LDA predicts that ScYO<sub>3</sub> in R3c has a theoretical band gap of 4.52 eV. In the lab, ScYO3 (amorphous) shows a band gap of 6.0 eV (film).
PBE+D3(BJ) predicts that Al5As4Sb in I-4m2 (+1% biaxial strain in the (001) plane) has a theoretical band gap of 1.18 eV.
GLLB-SC gives BN in F-43m a theoretical band gap of 6.62 eV. In the lab, it shows a band gap of 6.27 eV (β, indirect).
PBE0 predicts that Al<sub>4</sub>PAs<sub>2</sub>Sb in Aem2 has a theoretical band gap of 2.39 eV.
PBE predicts that CeTe in Fm-3m (-0.75% biaxial strain in the (001) plane) has a theoretical band gap of 0.00 eV.
rSCAN gives full-Heusler LiIrGa<sub>2</sub> (+1.5% (001) biaxial strain) a theoretical band gap of 0.00 eV. In experiments on unstrained LiIrGa2 (Fm-3m), the band gap is 0 eV (a metal, no gap).
PBE0 gives PbSc<sub>4</sub>Te<sub>7</sub> in P-3m1 a theoretical band gap of 1.62 eV.
HSE06@PBE gives SnGeSi<sub>2</sub>O<sub>8</sub> in Immm (under 12 GPa pressure) a theoretical band gap of 5.03 eV.